Simulation summary

Ruddlesden-Popper Sr2TiO4 [I4/mmm], -3% biaxial strain in the (001) plane, other dimensions held by r2SCAN -> calculated energy gap 2.6 eV [lab value: unstrained Sr2TiO4 (Ruddlesden-Popper n=1 layered perovskite, tetragonal, I4/mmm): band gap 3.33 eV (powder, UV-Vis diffuse reflectance)]
Mg3Sb2 [P-3m1] by GW (G0W0 from PBE) -> calculated energy gap 0.5 eV [lab value: band gap 0.82 eV (hexagonal)]
rhombohedral AlBN2 [R3m] by PBE0@PBE -> calculated energy gap 5.1 eV
tetragonal ZrO2 [P42/nmc] by GW (G0W0 from PBE) -> calculated energy gap 5.5 eV [lab value: band gap 5.8 eV (tetragonal)]